Calculated properties

## NiPdAs4 [P21/c]
r2SCAN+rVV10 results
mean atomic volume: 16.9 Å³ per atom

## Sc16Pt7Ge8 [Pm, monoclinic]
r2SCAN results
mean atomic volume: 19.6 Å³ per atom

## NaRe8Te8Se8Cl31 [P1, triclinic]
HSE06+D3 results
mean atomic volume: 26.2 Å³ per atom

## TiB2 [I41/amd, tetragonal]
PBEsol results
mean atomic volume: 8.3 Å³ per atom
measured: TiB2 (P6/mmm): volume = 8.59 Å³/atom (diffraction)